half-Heusler ScPdSb: calculated and measured properties

Band gap: calculated: PBEsol+DMFT 0.21 eV; LDA 0.32 eV; GW (G0W0@PBEsol) 0.45 eV; PBE 0.28 eV; HSE06 0.47 eV; r2SCANh 0.65 eV; GW (G0W0@PBE) 0.47 eV; vdW-DF-cx+U 0.28 eV; PBEsol 0.29 eV; WC 0.28 eV; mTASK 0.47 eV; PBEsol+SOC 0.23 eV; mBJ 0.30 eV; vdW-DF-C09 0.27 eV | expt.: 0.23 eV